| formula | symmetry | system | measured | theory | remark | result |
|---|---|---|---|---|---|---|
| AlMo2(BO3)3 | P-3 | - | - | r2SCAN+U | - | total magnetic moment per atom 0.00 μB per atom |
| GaSe(101) | I-4, #82 | - | - | r2SCAN+rVV10 | - | surface energy per unit area 0.47 J m-2 |
| HfZn3 | Imma, #74 | - | - | r²SCAN | - | total magnetic moment per atom 0.00 μB per atom |
| Au2Sc2SnS4 | P-3m1, #164 | - | - | r2SCAN+rVV10 | - | mass density 6.44 g/cc; energy relative to competing phases 232 meV/atom; cohesive energy 4.65 eV atom⁻¹; DOS(EF) 0.27 per eV per atom |
| monoclinic YNbO4 | - | gap: HSE06, wavelength: 589, thickness: 500 | - | r2SCAN with independent particles and HSE06's gap, where absorption reaches 1 per μm | by direct transitions alone, 0.15 eV above the indirect gap | optical absorption edge taken at α = 1 μm⁻¹ 5.39 eV |
| BaIr2O5 | P-1, #2 | - | - | r²SCAN | - | computed electronic band gap 0.21 eV |
| CoGa2S4 | P-3m1, #164 | - | - | r2SCAN+rVV10 | - | enthalpy of formation -0.70 eV atom⁻¹ |
| RhTe3 | Pnnm, #58 | - | - | r²SCAN | - | computed electronic band gap 0.00 eV |
| Zn3AuInO5 | P3m1 | - | - | r²SCAN | - | shear modulus of elasticity 39 GPa; E-modulus 108 GPa |
| LiFe2Ga4 | P4/mmm | (201) surface | - | r²SCAN | - | surface energy per unit area 1.23 J m-2 |
| LiMnSb | P4/nmm | - | - | HSE06 | - | computed smallest valence-to-conduction band separation at the same k-point 1.52 eV |
| Li2FeP4O12 | Pc, #7 | - | - | r2SCAN+U | - | bulk modulus 61 GPa |
| BaMgPb | P4/nmm, #129 | - | - | r²SCAN | - | V/N 34.2 Å3/atom |
| Cu2HfO5 | Imm2, #44 | - | - | r²SCAN | - | total magnetic moment per atom 0.00 μB per atom |
| WCuSi | C2/m, #12 | - | - | r²SCAN | - | enthalpy of formation -0.12 eV atom⁻¹ |
| Li2B3O4N | Cmc2_1, #36 | - | - | HSE06 | - | computed electronic band gap 8.03 eV |
| LiFeCr4S8 | F-43m | - | - | r²SCAN | - | maximum on-site magnetic moment 3.53 Bohr magnetons; volume magnetization μ0M 0.33 T; energy by which FM order is favored over the best competing order -106 meV per magnetic atom |
| Na2RhSiSe5 | P-1, #2 | spin polarization neglected | - | r2SCAN+rVV10 | - | mass density 4.46 g/cc; cohesive energy 3.58 eV atom⁻¹; DOS(EF) 0.499 per eV per atom |
| Mg3VO4 | R-3m | - | - | r2SCAN+U | - | mass density 4.12 g/cc; energy relative to competing phases 0 meV/atom |
| Ti5Mo3Fe11 | P-6m2 | - | - | r²SCAN | - | enthalpy of formation -0.12 eV atom⁻¹ |
| Sr2Al2O5 | P2_1/c, #14 | - | - | r²SCAN | - | enthalpy of formation -3.24 eV atom⁻¹ |
| CuOs2O6 | Immm, #71 | - | - | r2SCAN+U | - | shear modulus of elasticity 107 GPa; E-modulus 275 GPa |
| Mn2Pd9Cd | P4/mmm, #123 | - | - | r²SCAN | - | total magnetic moment per atom 0.00 μB per atom |
| RbPO3 | Cmcm, #63 | - | - | the RPA on two polymorphs | - | RPA correction to the energy relative to the starting structure 0.0 meV/atom; ΔE_RPA relative to the initial structure 0.0 meV/atom; RPA lowering of the energy relative to the starting structure 0.0 meV/atom |
| Cu2As2O7 | C2/c | - | - | r2SCAN+U | - | bulk modulus 77 GPa |
| CuMnGaO4 | Imma, #74 | - | - | r2SCAN+rVV10 | - | enthalpy of formation -1.76 eV atom⁻¹ |
| hexagonal CaAl2O4 | - | - | - | r²SCAN | - | bulk modulus 85 GPa |
| Fe6CoRh4Ga | Pmmm, #47 | - | - | r²SCAN | - | maximum on-site magnetic moment 3.31 Bohr magnetons; volume magnetization μ0M 1.77 T; absolute DOS spin polarization at EF 0.00 %; energy by which FM order is favored over the best competing order 117.5 meV per magnetic atom |
| TlCuFe2Se2S2 | C2/m, #12 | - | - | r²SCAN | - | shear modulus of elasticity 15 GPa; E-modulus 38 GPa |
| Hf2PNSe | R-3m, #166 | - | - | r2SCAN+rVV10 | - | V/N 18.2 Å3/atom |
| Sc3ZrN | P6_3/mmc, #194 | - | - | r²SCAN | - | enthalpy of formation -0.85 eV atom⁻¹ |
| Fe3O4 | I4_1/amd, #141 | - | Fe3O4 (Fd-3m): volume 10.56 Å³/atom (diffraction) | r2SCAN+U | - | V/N 10.9 Å3/atom |